DFT results

Within B3LYP, BaSnTi2O6 (space group P4mm) is found to have a computed lowest direct band-gap energy E_dir of 3.783 eV.
Within HSE06, Sb2Se3 (space group C2/m) (remark: doubtful: the step to a band edge, which was taken from another method's bands, may not hold here) is found to have a computed lowest direct band-gap energy E_dir of 0.548 eV. In the lab, Sb2Se3 (orthorhombic, Pnma) shows a smallest direct gap of 1.17 eV (298 K).
Within AM05, 2H delafossite CuInO2 ([0001] axis strained by +3%, remaining dimensions unchanged) (remark: doubtful: the gap is so narrow that the bands may be crossed or inverted) is found to have a computed lowest direct band-gap energy E_dir of 0.518 eV.
KLaSiS4 (space group P21/m) was studied in HSE06@PBE, where its computed lowest direct band-gap energy E_dir equals 3.845 eV.
A 2D form of MgI2 was studied in r²SCAN, where its computed lowest direct band-gap energy E_dir equals 4.500 eV.
Within HSE06@PBE, NaAsSe2 (space group R-3m) is found to have a computed lowest direct band-gap energy E_dir of 1.877 eV. Measurements on NaAsSe2 (gamma, monoclinic Pc) find a band gap of 1.87 eV (powder, 300 K, diffuse reflectance).
Y3TlZnP4 (space group P-43m) was studied in HSE06@PBE, where its computed lowest direct band-gap energy E_dir equals 2.284 eV.
Within WC, Ba2TiSnO6 (space group Pmm2) (+2% (001) biaxial strain) is found to have a computed lowest direct band-gap energy E_dir of 1.892 eV.
A 2D form of In2Ga4Se3S3 was studied in PBE, where its computed lowest direct band-gap energy E_dir equals 2.183 eV.
Within HSE06@PBE, InGaAl2Sb4 (space group P-4m2) (uniaxially strained by -2% along [110]) is found to have a computed lowest direct band-gap energy E_dir of 0.880 eV.
Within RPBE, Na2TaNbO6 (space group P4/m) is found to have a computed lowest direct band-gap energy E_dir of 2.252 eV.
Na2TiCl6 (space group Fm-3m) was studied in GW (G₀W₀@PBE), where its computed lowest direct band-gap energy E_dir equals 4.484 eV.
Cu2InAlO4 (space group P-3m1) ([1-100] axis strained by +3.6%, remaining dimensions unchanged) was studied in HSE03, where its computed lowest direct band-gap energy E_dir equals 2.792 eV.
Ga2InAlAs4 (space group P3m1) was studied in PBE0, where its computed lowest direct band-gap energy E_dir equals 1.327 eV.
Within HSE06, GaScBN3 (space group P3m1) (constrained to the GaAlBN3 lattice) is found to have a computed lowest direct band-gap energy E_dir of 3.748 eV.
β-InSe (under 1 GPa) was studied in HSE06, where its computed lowest direct band-gap energy E_dir equals 1.088 eV. Experimentally, InSe (P63/mmc) at ambient pressure has a band gap of 1.34 eV (12 K, photoluminescence).